formula; space group; case; expt.; method; remark; mean atomic volume [Å³/atom]
Ba2BiCl; R-3m; -; -; DFT-PBEsol; -; 38.7
Mo-Ru compound MoRu; P-3m1; -; -; DFT-PBEsol; -; 14.4
AgGaSe2 (silver gallium selenide); P3m1; -; AgGaSe2 (I-42d): volume = 24.42 Å³/atom (diffraction); hybrid DFT (HSE06); -; 22.0
Fe2PdMn6; C2/m; -; -; DFT-PBEsol; "not the ground state; doubtful"; 11.0
SrCu2O3 (strontium copper oxide); Pmmn; biaxial ε∥ = +0.8%, (010) plane; -; DFT-PBEsol; -; 13.2
Au-In compound AuIn2; Pnma; biaxial ε∥ = -1%, (010) plane; unstrained AuIn2 (Fm-3m): volume = 22.91 Å³/atom (diffraction); PET-MAD-S 1.6 (machine-learned potential); -; 22.4
C2N2S2Se; Pnma; at 1.5 GPa; C2N2S2Se (Pnma) at ambient pressure: volume = 20.37 Å³/atom (diffraction); PET-OMat-S+D3(BJ) (machine-learned potential); -; 17.4
Hf6CN2; P-31m; -; -; DFT-PBEsol; -; 15.4
zircon-type ScVO4; I4_1/amd; -; volume = 11.79 Å³/atom (296 K, diffraction); PET-MAD-S 1.6+D3(BJ) (machine-learned potential); -; 11.7
LiCoCl3 (lithium cobalt chloride); Cmc2_1; spin polarization neglected; -; rev-vdW-DF2; -; 20.4
In3Ga2As5 (indium gallium arsenide); I-4m2; -; -; DFT-PBEsol; -; 26.0
TaNb2PO10; Cm; 8 GPa; -; DFT-PBEsol; -; 11.2
Mg4SeSTe2; Aem2; -; -; WC; -; 29.0
HfTa2Te6; C2/m; at 3 GPa; -; r2SCAN+D3(BJ); -; 26.0
Pd-Sn compound PdSn6; P4/mmm; -; -; SOGGA; -; 24.3
Ba-Co-Ga compound BaCoGa6; P4/mmm; -; -; SevenNet-0 (machine-learned potential); -; 19.7
C4H6N6O3; C2/c; biaxial ε∥ = -1.2%, (001) plane; unstrained C4H6N6O3 (C2/c): volume = 9.76 Å³/atom (100 K, diffraction); r2SCAN+D3(BJ); -; 9.3
double perovskite Sr2CoNbO6; Fm-3m; -; -; PET-OMat-S (machine-learned potential); -; 12.2
Ta-Cr-Ru compound Ta2CrRu; P4/mmm; -; -; OFR2; -; 14.9
MnPt7; I4/mmm; -; -; DFT (r2SCAN); -; 15.2
U-Ru-Ga compound URuGa5; P4/mmm; +2.4% axial strain in the [001] direction; -; PET-OMat-S (machine-learned potential); -; 18.4
Sc-Pd-Zn-Ga compound ScPd4ZnGa2; P4/mmm; ordering with P4/mmm symmetry, 100% of pairs unlike; -; DFT-PBEsol; -; 14.8
VTe2 (vanadium telluride); P6_3mc; -; VTe2 (C2/m): volume = 24.47 Å³/atom (diffraction); r2SCAN+rVV10; -; 26.5
Ba3MnO4 (barium manganese oxide); R-3c; -; -; DFT (r2SCAN); -; 18.9
ZnCd3S4 (zinc cadmium sulfide); P-43m; -; -; DFT-PBEsol; -; 23.1
ZrGeW2Si2; Amm2; -; -; PET-OMAD-S (machine-learned potential); -; 15.4
TiS2 (titanium sulfide); C2/m; -; TiS2 (P-3m1): volume = 19.14 Å³/atom (diffraction); rev-vdW-DF2; -; 21.7
Hg7Se5Te2; R3m; -; -; PET-OMAD-S (machine-learned potential); -; 30.5
Ba2Sr4N3H3; C2/m; biaxial ε∥ = +1.5%, (010) plane; -; hybrid DFT (HSE06); -; 21.2
HgGeTe; C2/m; at 1.5 GPa; -; SevenNet-l3i5 (machine-learned potential); doubtful: it relaxed to a cell whose proportions differ from the given one's by over 8%; 30.4
Zr2S3Se; Fmm2; -; -; rVV10; -; 19.5
CO2; Pbcn; at 4 GPa; CO2 (Pa-3) at ambient pressure: volume = 14.82 Å³/atom (150 K, diffraction); rVV10; -; 11.6